First-principles data

| crystal | space group | case | theory | remark | result | experiment |
|---|---|---|---|---|---|---|
| Au3Ag3Sn2 | Pmm2 | - | r²SCAN | doubtful: it includes the strain energy of another functional's geometry | formation energy -0.02 eV/atom | - |
| ferroelectric sodium nitrite | - | +1.6% uniaxial strain along [001] | BLYP+D3(BJ) | - | volume 13.0 Å³/atom | unstrained NaNO2 (Imm2): volume 13.92 Å³/atom (diffraction) |